Computed values

rhombohedral Rb3K2LiP2 (space group No. 166) was studied in mBJ, where its calculated bandgap equals 2.0 eV.
Within PBEsol, tetragonal TiCoNi2 (space group No. 123) ((001) in-plane biaxial strain of -1%) is found to have a calculated bandgap of 0.0 eV.
Within r²SCAN, tetragonal Fe3B (space group No. 121) ((001) in-plane biaxial strain of -1.5%) is found to have a calculated bandgap of 0.0 eV.
CdAs2 (space group I4122) was studied in HSE06, where its calculated bandgap equals 1.0 eV. Measurements on CdAs2 (I4122) find a band gap of 0.99 eV (300 K, optical absorption).
Within LDA, monoclinic Mg3Cd2Zn3Se8 (space group No. 8) (under 12 GPa pressure) is found to have a calculated bandgap of 1.3 eV.
Within r²SCAN, MgAgHg2Te4 (space group Ama2) is found to have a calculated bandgap of 0.0 eV.
AgMnF3 (space group Pm-3m) (on the lattice of AgZnF3) was studied in r2SCAN+SOC, where its calculated bandgap equals 0.0 eV.
monoclinic PbGe3SSe3 (space group No. 8) (-0.75% [010] uniaxial strain) was studied in HISS, where its calculated bandgap equals 0.7 eV.